First-principles data

Compound	Space group	Functional	V/N [Å³/atom]	observed
CaMnZnP2	P3m1	r2SCAN	19	-
CsRb(N3)2	#125	r2SCAN	20	-
Ga2S3	#5	PBEsol	21	Ga2S3 (Cc): volume = 21.34 Å³/atom (294 K, diffraction)
Sr2AgGaI	R3m	PBEsol	31	-
CoAsO4	#65	r2SCAN	9	-
Ra3Ba	Pm-3m	PBE	70	-
Mg2PtCu	#225	PBEsol	15	-
InCl	#63	rev-vdW-DF2	29	InCl (P213): volume = 29.56 Å³/atom (diffraction)
Li2GeN2	#122	r2SCAN	10	-
HfGeS	#129	r2SCAN+rVV10	17	volume = 17.25 Å³/atom (diffraction)
Na4CdAs2	R-3m	HSE06	29	-
OsSb2Te	P21/c	r2SCAN+rVV10	25	-
Al4ZrN5	#160	r2SCAN	11	-
Sn2TeBr2	P-3m1	r2SCAN+rVV10	33	-
LaY	#59	r2SCAN	35	-
SrAu2Al2	#129	r2SCAN+rVV10	21	-
YRuH3	#63	PBEsol	10	-
CsCu2Si	#166	r2SCAN	24	-
ScZrTc	#129	r2SCAN+rVV10	20	-
LaAu4	#139	r2SCAN+rVV10	21	-
Zr4CuP	I422	r2SCAN	19	-
GaBr3	#14	HSE06+D3	31	volume = 32.76 Å³/atom (diffraction)
CsLi3F4	#190	r2SCAN	15	-
Zn2P2Se6	#163	r2SCAN+rVV10	23	-